Simulation summary

Q: What does DFT (r2SCAN) give for monoclinic As2BiCs5Si (space group P2_1/m)?
A: The calculated direct band gap is 0.52 eV.

Task: estimate the DFT (r2SCAN) result for orthorhombic NdO6TaTi (space group Pna2_1).
Answer: formation energy from the elements -3.46 eV atom⁻¹

Task: estimate the Boltzmann equation in r²SCAN+U result for orthorhombic HMoO2 (space group Pmn2_1) (temperature: 300).
Answer: average phonon linewidth-to-frequency ratio at 300 K from the Boltzmann transport equation with r2SCAN+U 0.55 % and κ_C/(κ_P + κ_C) at T = 300 K (r2SCAN+U phonon BTE) 0.27 %

Q: What does r²SCAN+U give for tetragonal O4PtTi (space group I4_1md) (temperature: 300)?
A: The largest eigenvalue of κ_lat (r2SCAN+U, phonon BTE, T = 300 K) is 21.17 W m⁻¹ K⁻¹, the κ_l,avg (300 K, isotopically pure, BTE, r²SCAN+U) is 18.32 W m⁻¹ K⁻¹, the four-phonon contribution to the total scattering rate of heat-carrying phonons at 300 K (BTE, r2SCAN+U) is 4.7 %, the MFP above which phonons contribute half of κ_L at 300 K from the Boltzmann transport equation with r²SCAN+U is 73.5 nm, the κ_ph,a (300 K, r2SCAN+U BTE) is 16.76 W m⁻¹ K⁻¹ and the lattice thermal conductivity along the b axis at 300 K (BTE, r2SCAN+U) is 16.76 W m⁻¹ K⁻¹.

Q: What does optB86b-vdW give for rhombohedral LaSbTe3 (space group R3m)?
A: The magnetic moment is 0.00 μB per atom.

Task: estimate the r²SCAN+rVV10 result for rhombohedral Cd5Mg3Se16 (space group R-3).
Answer: magnetic moment 0.00 μB per atom

Task: estimate the DFT (r2SCAN) result for orthorhombic AgAsSe (space group Pnma).
Answer: ρ_calc 5.66 g/cc, E_compound − E_competing phases 31 meV/atom, atomisation energy per atom 2.84 eV atom⁻¹ and electronic density of states at the Fermi level N(E_F) 0.07 per eV per atom

Q: What does DFT (r2SCAN) give for the (010) surface of Si2Te3 (space group Cm)?
A: The E_surf is 0.39 J/m^2.

Q: What does DFT (r2SCAN) give for the (010) surface of BaSrY2Al2Ti2O12 (space group Cm)?
A: The E_surf is 1.99 J/m^2.

Q: What does Meep, on r²SCAN give for rhombohedral Al2AsGe4Y3Zn2 (space group R3m)?
A: The wire-grid PER at 365 nm is 40.2 dB and the wire grid polarizer transmission (365 nm) is 63 %.

Q: What does DFT (r2SCAN) give for the (100) facet of tetragonal AlAs4GaHgSi (space group I-4)?
A: The ionization potential is 5.20 eV.

Q: What does HSEsol give for triclinic CuTiO3 (copper titanate) (space group P-1)?
A: The formation energy from the elements is -2.25 eV atom⁻¹.

Task: estimate the rev-vdW-DF2 result for rhombohedral PbSe (lead selenide) (space group R-3m).
Answer: formation energy from the elements -0.34 eV atom⁻¹
Experimentally, PbSe (Fm-3m) has a formation enthalpy of -99.2 kJ/mol (give or take 0.031, by oxide-melt solution calorimetry).

Q: What does DFT (r2SCAN) give for the (211) facet of cubic perovskite CaH3Ni (no spin)?
A: The E_surf is 0.99 J/m^2.

Task: estimate the DFT (r2SCAN) result for skutterudite CeFe4P12.
Answer: bulk modulus B_0 169 GPa
As measured, CeFe4P12 (Im-3) has a bulk modulus of 162 GPa (filled skutterudite, high-pressure X-ray diffraction).

Q: What does DFT (r2SCAN) give for the (10-1) facet of monoclinic MgO8P2Ti (space group C2/m)?
A: The E_surf is 0.78 J/m^2.

Q: What does DFT (r2SCAN) give for orthorhombic AlC2Ca2Li (space group Ibam)?
A: The magnetic moment is 0.00 μB per atom.

Q: What does hybrid DFT (HSE06) give for rhombohedral KO2Tm (space group R-3m)?
A: The volume is 15.4 Å^3/atom.

Task: estimate the DFT (r2SCAN) result for the (102) facet of tetragonal N4SiSnZn2 (space group I-4) (remark: may be polar).
Answer: E_surf 2.04 J/m^2

Task: estimate the strained cells' stresses (r²SCAN+rVV10) result for orthorhombic Se4Sn2Zr (space group Pbam) (temperature: 900, bands: hse06, carriers: electrons, doping: 19).
Answer: AMSET input longitudinal modulus 37 GPa

Task: estimate the DFT (r2SCAN) result for trigonal As2BiCd2LaLi2SbSc (space group P3m1).
Answer: bulk modulus B_0 55 GPa

Task: estimate the DFT (r2SCAN) result for the (110) facet of cubic Ag6CdMg (space group Fm-3m).
Answer: E_surf 1.03 J/m^2

Task: estimate the DFT (r2SCAN) result for trigonal C3ScZr2 (space group P-3m1).
Answer: resistivity ρ at 300 K 10.2 uOhm cm

Task: estimate the Boltzmann equation in PET-MAD, on a structure that the potential relaxed and DFT didn't result for orthorhombic IrLaO3 (space group Cmcm) (temperature: 300).
Answer: coherence fraction κ_C/κ_L at 300 K (MLIP, BTE) 1.23 %, relative contribution of four-phonon processes to the scattering of heat-carrying modes at 300 K, from the Boltzmann transport equation with a machine-learned potential 6.1 %, cutoff MFP giving half of the total lattice thermal conductivity at 300 K by the BTE with a machine-learned force field 40.5 nm, κ_L along a at 300 K (MLIP, BTE) 23.09 W m⁻¹ K⁻¹, lattice thermal conductivity along the b axis at 300 K from the Boltzmann transport equation with a machine-learning potential 11.34 W m⁻¹ K⁻¹ and κ_L along c at 300 K (MLIP-BTE) 15.45 W m⁻¹ K⁻¹

Task: estimate the r²SCAN+rVV10 result for triclinic Ca9I8O16Si4Sn3 (space group P1).
Answer: volume 19.6 Å^3/atom

Q: What does r²SCANh give for triclinic CdGa18P18S (space group P1)?
A: The static k value is 11.0.

Task: estimate the hybrid DFT (HSE06) result for AgGa2Si2AsP4 (space group C2).
Answer: calculated bandgap energy 1.72 eV

Task: estimate the r²SCAN+rVV10 result for orthorhombic CaS4Sn2 (space group Cmmm).
Answer: shear modulus G 32 GPa and modulus of elasticity in tension 81 GPa

Task: estimate the DFT (r2SCAN) result for rhombohedral H2N4OZr6 (space group R-3m).
Answer: ρ_calc 6.99 g/cc, E_compound − E_competing phases 66 meV/atom, atomisation energy per atom 6.41 eV atom⁻¹ and electronic density of states at the Fermi level N(E_F) 0.31 per eV per atom

Q: What does DFT (r2SCAN) give for orthorhombic AgP3Si2 (space group Cmc2_1)?
A: The magnetic moment is 0.00 μB per atom.

Task: estimate the DFT (PBEsol) result for tetragonal CaPdSi3 (space group I4mm).
Answer: bulk modulus B_0 101 GPa

Q: What does DFT (r2SCAN) give for Bi3Ir8Sb5Se6S2 (space group R3)?
A: The magnetic moment is 0.00 μB per atom.